CoZr2 (space group I4/mcm); RPBE; V/N: 18.9 Å³ per atom [observed: volume 18.62 Å³/atom (diffraction)]
RbTiO(AsO4) (space group Pna21); PBE0 (remark: of the electrons alone, at long wavelengths); refractive index (RI): 1.80; birefringence δ: 0.0741 [observed: refractive index 1.8041 (single crystal, at 1064 nm, least principal value, 293 K), size of the birefringence 0.0782 (at 1064 nm)]
demicheleite-(I) (BiSI); HSE06+D3; calculated band gap Eg: 2.43 eV [observed: band gap 1.63 eV (band-edge photoluminescence peak at room temperature)]
H3PO4 (space group P2_1/c); PET-OMat (a learned potential that was trained on PBE), at its own relaxed structure and not DFT's; V/N: 10.9 Å³ per atom [observed: volume 8.67 Å³/atom (295 K, diffraction)]
211 MAX phase AlTi2C; PBEsol, harmonic, on the crystal relaxed again in that (remark: without LO-TO splitting); highest optical phonon frequency at Γ: 665 cm⁻¹
AlB2-type ScB2 (space group P6/mmm); HSE06; formation enthalpy: -0.89 eV/atom [observed: formation enthalpy -63.3 kcal/mol (298 K)]
LiF (space group Fm-3m); RPBE; longitudinal sound speed cl: 6.77 km/s; shear wave velocity: 4.01 km/s; θD: 625 K [observed: longitudinal speed of sound 7.2 km/s (298 K), transverse speed of sound 4.285 km/s (rock salt, 297 K, adiabatic, Hill average from single-crystal constants, resonance), Debye temperature 730 K (calorimetric, near 0 K, from T^3 law)]
ZnBi2B2O7 (space group Pba2); MS2; orientation-averaged shear modulus G: 47.6 GPa; E (polycrystalline average): 124 GPa; polycrystalline Poisson's ratio ν: 0.304; C11: 177 GPa; C12: 69.8 GPa; C13: 73.1 GPa
K3SbS4 (space group Cmc2_1); r2SCAN+rVV10, harmonic; highest zone-centre mode frequency (LO/TO splitting included): 388 cm⁻¹
melilite-type ZnCa2Si2O7; HSEsol; static εr: 11.0 [observed: static permittivity 11 (polycrystal, microwave measurement)]
CdSiP2 (space group I-42d); rVV10; V/N: 21.9 Å³ per atom
In3Lu5 (space group P6_3/mcm); BLYP; cell length a: 8.951 angstrom; unit cell dimension c: 6.520 angstrom